crystal, space group, system, functional, remark, result, lab value
Sc2GaAl2N5, R-3m, -, DFT (LDA), -, calculated widest gap in the density of states around E_F 1.088 eV; calculated E_LUMO − E_HOMO 1.088 eV, -
rhodium aluminum chloride RhAlCl₆, -, "nickel-for-rhodium substitution in a sheet, substituted fraction x = 1/4", DFT-PBEsol, doubtful, calculated widest gap in the density of states around E_F 0.938 eV, -
Ba2In2O5, C2/c, -, DFT-PBEsol, -, calculated widest gap in the density of states around E_F 0.880 eV; calculated E_LUMO − E_HOMO 0.880 eV, "Ba2In2O5 (Ima2): optical gap = 2.94 eV (at an unstated temperature, by diffuse reflectance spectroscopy, on a polycrystal)"
scandium indium aluminum nitride ScIn₄AlN₆, C2, -, DD-r2SCANH, -, calculated widest gap in the density of states around E_F 2.387 eV; calculated E_LUMO − E_HOMO 2.387 eV, -
indium gallium aluminum phosphide In₄Ga₃AlP₈, Cm, "neutral gallium vacancy (site 1 of 2), 32-atom host supercell", DFT-HSE06, "doubtful: the moment doesn't fit the electron count, so bands are partly filled on this k-mesh", calculated widest gap in the density of states around E_F 0.879 eV; calculated E_LUMO − E_HOMO 0.000 eV; net spin magnetic moment per cell 1.5 μB; maximum atom-resolved spin moment 0.442 μB, -
ilmenite-type CuVO3, R-3, "Cd substituting for V, 1 in 8", DD-PBE0, -, calculated widest gap in the density of states around E_F 0.362 eV; calculated E_LUMO − E_HOMO 0.193 eV; net spin magnetic moment per cell 3 μB; maximum atom-resolved spin moment 0.439 μB, -
AgInTe2, I-42d, "Cd substituting for In, 1 in 8", DFT-HSE06, -, calculated widest gap in the density of states around E_F 0.957 eV; calculated E_LUMO − E_HOMO 0.000 eV, undoped AgInTe2 (I-42d): band gap = 1.0 eV
minium (Pb₃O₄), -, -, DFT-HSE06, -, calculated widest gap in the density of states around E_F 2.169 eV; calculated E_LUMO − E_HOMO 2.169 eV, band gap = 2.1 eV (n-type)
Mg₂SeI₂, -, "antimony-for-selenium substitution in a sheet, substituted fraction x = 1/7", N12-SX, -, calculated widest gap in the density of states around E_F 1.566 eV; calculated E_LUMO − E_HOMO 1.351 eV; net spin magnetic moment per cell 1 μB; maximum atom-resolved spin moment 0.449 μB, -
double perovskite Cs₂NaFeCl₆, Fm3̄m, -, DD-r2SCANH, -, calculated widest gap in the density of states around E_F 4.614 eV; calculated E_LUMO − E_HOMO 4.614 eV; maximum atom-resolved spin moment 4.289 μB, "optical gap = 2.48 eV (at 90 K, by optical absorption, on a single crystal), ordered moment = 3.4 μB (for Fe, 1.5 K, neutron powder diffraction)"
Ga₂AlPSb₂, I4̄m2, "tin-for-antimony substitution, substituted fraction x = 1/10", DFT-r2SCAN, -, calculated widest gap in the density of states around E_F 0.526 eV; calculated E_LUMO − E_HOMO 0.000 eV, -
gallium phosphide GaP, P4₂/mnm, "arsenic-for-phosphorus substitution, substituted fraction x = 1/16", DFT-HSE06, -, calculated widest gap in the density of states around E_F 1.811 eV; calculated E_LUMO − E_HOMO 1.811 eV, undoped GaP (phase not stated): band gap = 2.34 eV (0 K value listed with Varshni parameters)